At the r2SCAN level, Zn3Ni2Sc [P6/mmm] (remark: metallic, and in good metals electrons carry most of the heat) shows a Pugh's ratio B/G of 2.22, a longitudinal acoustic velocity of 5.42 km s⁻¹, a sound velocity v_T (shear mode) of 2.87 km s⁻¹, an average sound speed v_avg of 3.21 km s⁻¹, a θ_D of 395 K and a minimum phonon thermal conductivity of 1.1 W m-1 K-1. At the r2SCAN level, Sc3RuAl3Si2 [P-62m] (remark: metallic, and in good metals electrons carry most of the heat) shows a Pugh's ratio B/G of 1.37, a longitudinal acoustic velocity of 7.55 km s⁻¹, a sound velocity v_T (shear mode) of 4.59 km s⁻¹, an average sound speed v_avg of 5.07 km s⁻¹, a θ_D of 587 K and a minimum phonon thermal conductivity of 1.4 W m-1 K-1. At the r2SCAN level, MgAu6Ga [P4/mmm] (remark: metallic, and in good metals electrons carry most of the heat) shows a Pugh's ratio B/G of 11.4, a longitudinal acoustic velocity of 3.04 km s⁻¹, a sound velocity v_T (shear mode) of 0.85 km s⁻¹, an average sound speed v_avg of 0.97 km s⁻¹, a θ_D of 112 K and a minimum phonon thermal conductivity of 0.40 W m-1 K-1. At the r2SCAN level, Nb2NiIr [P4/mmm] (remark: metallic, and in good metals electrons carry most of the heat) shows a Pugh's ratio B/G of 2.88, a longitudinal acoustic velocity of 5.36 km s⁻¹, a sound velocity v_T (shear mode) of 2.61 km s⁻¹, an average sound speed v_avg of 2.94 km s⁻¹, a θ_D of 355 K and a minimum phonon thermal conductivity of 0.97 W m-1 K-1. At the r2SCAN+rVV10 level, ZrAuBa2S5 [Cmc2_1] (remark: metallic, and in good metals electrons carry most of the heat) shows a Pugh's ratio B/G of 2.20, a longitudinal acoustic velocity of 3.86 km s⁻¹, a sound velocity v_T (shear mode) of 2.05 km s⁻¹, an average sound speed v_avg of 2.29 km s⁻¹, a θ_D of 234 K and a minimum phonon thermal conductivity of 0.52 W m-1 K-1. At the r2SCAN level, RuMg6O8 [Fm-3m] shows a Pugh's ratio B/G of 1.45, a longitudinal acoustic velocity of 8.21 km s⁻¹, a sound velocity v_T (shear mode) of 4.92 km s⁻¹, an average sound speed v_avg of 5.45 km s⁻¹, a θ_D of 752 K and a minimum phonon thermal conductivity of 2.2 W m-1 K-1. At the r2SCAN+rVV10 level, NiNTe [P2_1/c] (remark: metallic, and in good metals electrons carry most of the heat) shows a Pugh's ratio B/G of 1.49, a longitudinal acoustic velocity of 2.45 km s⁻¹, a sound velocity v_T (shear mode) of 1.46 km s⁻¹, an average sound speed v_avg of 1.62 km s⁻¹, a θ_D of 172 K and a minimum phonon thermal conductivity of 0.38 W m-1 K-1. At the r2SCAN level, AuCuIrMg3Y3 [P-6] (remark: metallic, and in good metals electrons carry most of the heat) shows a Pugh's ratio B/G of 3.09, a longitudinal acoustic velocity of 3.97 km s⁻¹, a sound velocity v_T (shear mode) of 1.89 km s⁻¹, an average sound speed v_avg of 2.13 km s⁻¹, a θ_D of 228 K and a minimum phonon thermal conductivity of 0.56 W m-1 K-1. According to r2SCAN, Al3NiCa2 [P6_3/mmc] (remark: metallic, and in good metals electrons carry most of the heat) has a Pugh's ratio B/G of 1.47, a longitudinal acoustic velocity of 6.48 km s⁻¹, a sound velocity v_T (shear mode) of 3.87 km s⁻¹, an average sound speed v_avg of 4.28 km s⁻¹, a θ_D of 475 K and a minimum phonon thermal conductivity of 1.1 W m-1 K-1. According to r2SCAN, RhSrH5 [Pbcm] has a Pugh's ratio B/G of 1.75, a longitudinal acoustic velocity of 4.59 km s⁻¹, a sound velocity v_T (shear mode) of 2.62 km s⁻¹, an average sound speed v_avg of 2.91 km s⁻¹, a θ_D of 401 K and a minimum phonon thermal conductivity of 1.2 W m-1 K-1. According to r2SCAN, SrSm2Al2O7 [I4/mmm] has a Pugh's ratio B/G of 1.65, a longitudinal acoustic velocity of 7.12 km s⁻¹, a sound velocity v_T (shear mode) of 4.12 km s⁻¹, an average sound speed v_avg of 4.57 km s⁻¹, a θ_D of 605 K and a minimum phonon thermal conductivity of 1.7 W m-1 K-1. Experiment gives it a mean speed of sound of 4.687 km/s (polycrystal, 94.8% dense, ultrasonic). Experiment gives SrSm2Al2O7 (alloy, I4/mmm) a Debye temperature of 598 K (94.8% dense, from elastic constants, from ultrasonic sound velocities). At the r2SCAN level, PtMg11La [C2/m] (remark: metallic, and in good metals electrons carry most of the heat) shows a Pugh's ratio B/G of 1.71, a longitudinal acoustic velocity of 4.98 km s⁻¹, a sound velocity v_T (shear mode) of 2.85 km s⁻¹, an average sound speed v_avg of 3.17 km s⁻¹, a θ_D of 334 K and a minimum phonon thermal conductivity of 0.75 W m-1 K-1. According to r2SCAN+rVV10, dilithium tartrate (C4H4Li2O6) [P2_1/c] has a Pugh's ratio B/G of 1.83, a longitudinal acoustic velocity of 5.71 km s⁻¹, a sound velocity v_T (shear mode) of 3.21 km s⁻¹, an average sound speed v_avg of 3.57 km s⁻¹, a θ_D of 515 K and a minimum phonon thermal conductivity of 1.6 W m-1 K-1. At the r2SCAN level, NiHf4As [I422] (remark: metallic, and in good metals electrons carry most of the heat) shows a Pugh's ratio B/G of 3.03, a longitudinal acoustic velocity of 4.03 km s⁻¹, a sound velocity v_T (shear mode) of 1.93 km s⁻¹, an average sound speed v_avg of 2.17 km s⁻¹, a θ_D of 245 K and a minimum phonon thermal conductivity of 0.63 W m-1 K-1. At the r2SCAN level, Sr4OF6 [P4_2/nmc] shows a Pugh's ratio B/G of 2.33, a longitudinal acoustic velocity of 5.17 km s⁻¹, a sound velocity v_T (shear mode) of 2.70 km s⁻¹, an average sound speed v_avg of 3.02 km s⁻¹, a θ_D of 346 K and a minimum phonon thermal conductivity of 0.87 W m-1 K-1. At the r2SCAN level, ordered SrSn1.5Ge0.5 [Pmm2] (remark: metallic, and in good metals electrons carry most of the heat) shows a Pugh's ratio B/G of 2.50, a longitudinal acoustic velocity of 3.26 km s⁻¹, a sound velocity v_T (shear mode) of 1.67 km s⁻¹, an average sound speed v_avg of 1.87 km s⁻¹, a θ_D of 176 K and a minimum phonon thermal conductivity of 0.37 W m-1 K-1.